At the RPBE level, rhombohedral germanium(II) telluride shows a cell volume per atom of 29.4 Å³/atom. Measurements on GeTe (Fm-3m) find a volume of 27.16 Å³/atom (diffraction).

According to DFT (LDA), LaIn2 (P63/mmc) has a cell volume per atom of 26.2 Å³/atom.

At the PET-OMat-S (machine-learned potential) level, TiSi2C3 (I-4m2) (+1% biaxial strain in the (001) plane) shows a cell volume per atom of 11.6 Å³/atom.

According to DFT-PBE, indium monophosphide has a cell volume per atom of 26.4 Å³/atom. In experiments on InP (F-43m), the volume is 25.03 Å³/atom (diffraction).

According to DFT (LDA), rock-salt lanthanum monoantimonide (Fm-3m) (-1% biaxial strain in the (001) plane) has a cell volume per atom of 32.4 Å³/atom. Experimentally, unstrained LaSb (Fm-3m) has a volume of 34.35 Å³/atom (diffraction).

At the PET-OMAD-S (machine-learned potential) level, rock-salt potassium fluoride (at 10 GPa) shows a cell volume per atom of 15.4 Å³/atom. As measured, KF (Fm-3m) at ambient pressure has a volume of 19.11 Å³/atom (diffraction).

According to DFT (r2SCAN), rock-salt zirconium(III) nitride has a cell volume per atom of 12.1 Å³/atom. Measurements on ZrN (Fm-3m) find a volume of 11.99 Å³/atom (diffraction).

According to DFT (r2SCAN), Ni3Sn-type La3Al (P63/mmc) has a cell volume per atom of 30.9 Å³/atom.